{"compound": "Fe3PtNi2", "space_group": "Cmmm", "system": "(100) surface, 5.4 Å film", "method": "PBEsol", "density of electronic states g(E) within roughly 0.2 eV on either side of the Fermi level [states/eV per atom]": 1.006, "spin polarization ratio near the Fermi energy [%]": -57.05, "maximum site-projected spin moment [Bohr magnetons]": 3.030}
{"compound": "La2PbSnO6", "space_group": "R3, no. 146", "method": "MACE-MPA-0 (machine-learned potential)", "VRH shear modulus G [GPa]": 32.68, "Young's modulus (Voigt–Reuss–Hill average) [GPa]": 88.46, "elastic constant C11 [GPa]": 173.9, "elastic constant C12 [GPa]": 107.3, "elastic constant C13 [GPa]": 76.98, "elastic constant C33 [GPa]": 99.48}
{"compound": "LuAgSn", "space_group": "P-62m", "method": "HSE12", "density of electronic states g(E) within roughly 0.4 eV on either side of the Fermi level [states/eV per atom]": 0.107}
{"compound": "CoFCl", "space_group": "P21/m, no. 11", "system": "two-dimensional structure, 2 monolayers", "method": "HSE06", "IP [eV]": 8.06}
{"compound": "Ta3Ga2N", "space_group": "P4132", "system": "(001) surface, 3.5 Å film", "method": "r2SCAN+rVV10", "vacuum work function [eV]": 4.03}
{"compound": "Sr2AsCl", "space_group": "R-3m, no. 166", "system": "(11-20) facet, slab thickness = 11.1 Å", "method": "HISS", "remark": "doubtful: it includes the strain energy of another functional's geometry", "surface energy γ [J m-2]": 0.72}
{"compound": "Au4Ag", "space_group": "C2/m, no. 12", "system": "In_Au center, 1-in-24 replacement", "method": "r2SCAN+D3(BJ)", "density of electronic states g(E) within roughly 0.4 eV on either side of the Fermi level [states/eV per atom]": 0.263}
{"compound": "Pb6SnSSe6", "space_group": "Cm, no. 8", "system": "V_Pb^0 center (site 4 of 6), 42-atom cell, μi = μi(pure element)", "method": "optB86b-vdW", "remark": "doubtful: it includes the strain energy of another functional's geometry", "E_f [eV]": 2.11}
{"compound": "Hf8C4N3", "space_group": "C2/m, no. 12", "system": "Zr_Hf center (next to 4 C and 1 N), 1-in-16 replacement", "method": "HSE06", "remark": "doubtful: it includes the strain energy of another functional's geometry", "substitution energy E_sub [eV]": 0.02}
{"compound": "YCo4Sn2Ge4", "space_group": "I-42m, no. 121", "system": "(001) facet, slab thickness = 12.5 Å", "method": "LDA", "remark": "doubtful: it includes the strain energy of another functional's geometry", "surface energy γ [J m-2]": 1.52}
{"compound": "MgCdZn3O5", "space_group": "Cm, no. 8", "system": "Mg_i^0 center, 30-atom cell, μi = μi(pure element)", "method": "optB88-vdW", "remark": "doubtful: it includes the strain energy of another functional's geometry", "E_f [eV]": 0.36}
{"compound": "LiAgAl2Se4", "space_group": "I-4", "method": "vdW-DF-cx", "volume [Å3/atom]": 24.2}
{"compound": "stage-2 lithiated graphite (LiC12)", "system": "two-dimensional structure, 3 monolayers", "method": "LDA", "remark": "doubtful", "vacuum work function [eV]": 3.65}
{"compound": "Sb2TeSeBr2", "space_group": "Pm, no. 6", "method": "r2SCAN+D3(BJ)", "bulk modulus B0 [GPa]": 23}
{"compound": "kesterite Cu2ZnGeTe4", "system": "Mn_Ge center, 1-in-4 replacement", "method": "r2SCAN", "remark": "doubtful: the moment doesn't fit the electron count, so bands are partly filled on this k-mesh", "net spin magnetisation per cell [Bohr magnetons]": 3.62, "maximum site-projected spin moment [Bohr magnetons]": 4.265}
{"compound": "TaW7", "space_group": "P-4m2, no. 115", "method": "HSE12", "density of electronic states g(E) within roughly 0.4 eV on either side of the Fermi level [states/eV per atom]": 0.381}
{"compound": "ScRuNiSi2", "space_group": "I-4m2, no. 119", "method": "HSE12s", "density of electronic states g(E) within roughly 0.2 eV on either side of the Fermi level [states/eV per atom]": 0.312}
{"compound": "Hf3S3Se2Te", "space_group": "Cm, no. 8", "system": "two-dimensional structure, layer number N = 1", "method": "r2SCAN+D3(BJ)", "ΔHf [eV per atom]": -1.54}
{"compound": "InSnBr3", "space_group": "R-3, no. 148", "method": "WC", "remark": "doubtful", "electron band mass [m_0]": 0.66}
{"compound": "AuCu2SiS4", "space_group": "I-42m, no. 121", "system": "(100) facet, slab thickness = 5.4 Å", "method": "HSE06", "remark": "doubtful: it includes the strain energy of another functional's geometry", "surface energy γ [J m-2]": 0.46}
{"compound": "YHfNi", "space_group": "P4/nmm", "method": "r2SCAN+rVV10", "density of electronic states g(E) within roughly 0.2 eV on either side of the Fermi level [states/eV per atom]": 0.939}
{"compound": "Ba2HfMoO6", "space_group": "Fm-3m, no. 225", "system": "K_Ba center, 1-in-8 replacement", "method": "mBEEF", "density of electronic states g(E) within roughly 0.4 eV on either side of the Fermi level [states/eV per atom]": 0.281, "spin polarization ratio near the Fermi energy [%]": 99.09, "net spin magnetisation per cell [Bohr magnetons]": 7, "maximum site-projected spin moment [Bohr magnetons]": 1.467}
{"compound": "IrAlO4", "space_group": "Cmmm, no. 65", "system": "(100) facet, slab thickness = 9.3 Å", "method": "r2SCAN", "surface energy γ [J m-2]": 2.57}
{"compound": "La3CuSiSe7", "space_group": "P63", "system": "Br substituting for Se (site 2 of 3), 1 in 14", "method": "r2SCAN", "calculated widest gap in the density of states around EF [eV]": 1.874, "calculated ε(lowest unoccupied) − ε(highest occupied) [eV]": 0.000}
{"compound": "Ru2Cu7PtAl4", "space_group": "Amm2", "method": "HSE06", "density of electronic states g(E) within roughly 0.4 eV on either side of the Fermi level [states/eV per atom]": 0.440}
{"compound": "ZrTi2C3", "space_group": "I4/mmm, no. 139", "method": "LDA", "density of electronic states g(E) within roughly 0.2 eV on either side of the Fermi level [states/eV per atom]": 0.147}
{"compound": "MgHf5Ir6", "space_group": "Immm", "method": "HSEsol", "density of electronic states g(E) within roughly 0.4 eV on either side of the Fermi level [states/eV per atom]": 0.386}
{"compound": "Ti3GeC", "space_group": "Cmcm, no. 63", "system": "(110) facet, slab thickness = 12.1 Å", "method": "r2SCAN+SOC", "surface energy γ [J m-2]": 2.58}
{"compound": "Hf2Ni2Sn", "space_group": "P42/mnm, no. 136", "system": "(101) facet, slab thickness = 9.7 Å", "method": "HSE06", "density of electronic states g(E) within roughly 0.2 eV on either side of the Fermi level [states/eV per atom]": 0.396}
{"compound": "Cs2PoI6", "space_group": "Fm-3m, no. 225", "system": "(111) facet, slab thickness = 6.8 Å", "method": "r2SCAN", "calculated band gap [eV]": 2.23}
{"compound": "NaAuI4O12", "space_group": "P1, no. 1", "system": "W_I center (site 2 of 4), 1-in-8 replacement", "method": "HISS", "calculated widest gap in the density of states around EF [eV]": 2.550, "calculated ε(lowest unoccupied) − ε(highest occupied) [eV]": 2.550, "net spin magnetisation per cell [Bohr magnetons]": 1, "maximum site-projected spin moment [Bohr magnetons]": 0.604, "measured": "undoped NaAuI4O12 (P1): band gap = 2.6 eV"}
{"compound": "Al7P4As3", "space_group": "Cm, no. 8", "system": "As_Al^0 center (site 2 of 7), 42-atom host supercell", "method": "HSE06", "mean outward NN displacement Δr around the defect [Å]": 0.131, "greatest distance moved by any host atom [Å]": 0.152}